the lanthanum titanium osmium oxide La₁₃Ti₁₀OsO₄₂ (#146) was studied in r2SCAN+U, where its B0 equals 168 GPa.
the strontium iridium oxide Sr₂IrO₅ (#14) was studied in r2SCAN, where its energy gain ΔE of the spin-spiral (SS) state vs. the lowest collinear state equals 2.2 meV per magnetic atom, its twist rate of the spin spiral equals 202 ° per nm, its spin-spiral wavelength λ equals 18 Å and its angle away from parallel or antiparallel alignment for the spiral's nearest rotating spins equals 55 degrees.
W4Ge3 (P4/nmm) was studied in r2SCAN, where its ρ equals 14.81 g/cm3, its energy relative to competing phases equals 96 meV atom⁻¹, its cohesive energy equals 6.12 eV per atom and its density of states at the Fermi energy equals 0.21 per eV per atom.
Ta (#191) was studied in r2SCAN, where its computed band gap equals 0.00 eV. Experimentally, Ta (Im-3m) has a band gap of 0 eV (a metal, no gap).
Within r2SCAN, the gold tantalum fluoride Au₂TaF₃ (#15) is found to have a ρ of 10.75 g/cm3, an energy relative to competing phases of 63 meV atom⁻¹, a cohesive energy of 4.94 eV per atom and a density of states at the Fermi energy of 0.14 per eV per atom.
A (1 0 1) slab of CsRbKAuPb₃Sn (#31) (another cut) was studied in r2SCAN+rVV10 (remark: may be polar), where its surface energy γ equals 0.31 J m-2.
Within r2SCAN+rVV10, Bi2CuInO6 (P21/c) is found to have a ΔEf of -1.26 eV per atom.
Ba2HfNbTe6 (P4/mmm) was studied in r2SCAN, where its V/N equals 34.9 Å³/atom.
Within r2SCAN+rVV10, TiSb₂O₇ (#62) (no spin) is found to have a ρ of 6.01 g/cm3 and a cohesive energy of 5.07 eV per atom.
the zirconium chromium germanide Zr₂CrGe₂ (#127) was studied in r2SCAN, where its ρ equals 6.98 g/cm3, its energy relative to competing phases equals 92 meV atom⁻¹, its cohesive energy equals 5.14 eV per atom and its density of states at the Fermi energy equals 0.63 per eV per atom.
Within r2SCAN, a (1 5 0) slab of lutetium iron silicide LuFeSi₂ (#63) is found to have a vacuum work function of 4.20 eV.
the sodium barium mercury antimonide NaBaHgSb (#129) was studied in HSE06, where its computed Eg (direct) equals 1.27 eV and its computed SOC-corrected band gap equals 1.12 eV.
Within HSE06+D3, MgNiFeSnSe4 (P63mc) is found to have a computed Eg (direct) of 1.01 eV and a ρ of 6.05 g/cm3.
Zn₃TeSe₂O₄ (#1) was studied in r2SCAN+rVV10, where its ρ equals 5.36 g/cm3, its energy relative to competing phases equals 65 meV atom⁻¹ and its cohesive energy equals 3.56 eV per atom.
Within AMSET (on r2SCAN's bands), 2H-WTe₂ is found to have an electron mobility μn in the solar cell of 776.0 cm² V⁻¹ s⁻¹ and a μp in the cell of 852.2 cm² V⁻¹ s⁻¹.
the iron scandium oxide FeSc₃O₆ (#33) was studied in r2SCAN+U, where its computed Eg (direct) equals 3.38 eV.